{"formula": "NaCl-type yttrium monosulfide", "experiment": "volume 20.65 Å³/atom (diffraction)", "xc": "PET-OMAD-S (machine-learned potential)", "volume [Å³ per atom]": 20}
{"formula": "AlB₄N₄P", "sg": "R3m", "case": "biaxial ε∥ = +1.5%, (0001) plane", "xc": "PBE", "volume [Å³ per atom]": 8}
{"formula": "CdZnS2", "sg": "P-4m2", "xc": "PBEsol", "volume [Å³ per atom]": 22}
{"formula": "CdMnTe₂", "sg": "C2/m", "xc": "MACE-MPA-0 (machine-learned potential)", "volume [Å³ per atom]": 27}
{"formula": "La2RuAlO6", "sg": "I4/m", "xc": "PBEsol", "volume [Å³ per atom]": 11}
{"formula": "rock-salt potassium hydride", "experiment": "volume 23.15 Å³/atom (diffraction)", "xc": "PBEsol", "volume [Å³ per atom]": 22}
{"formula": "HgPbSTe", "sg": "P4/mmm", "case": "at 1.5 GPa", "xc": "PBE", "volume [Å³ per atom]": 28}
{"formula": "K₃TaSb₂O₉", "sg": "P-3m1", "xc": "PBE", "volume [Å³ per atom]": 13}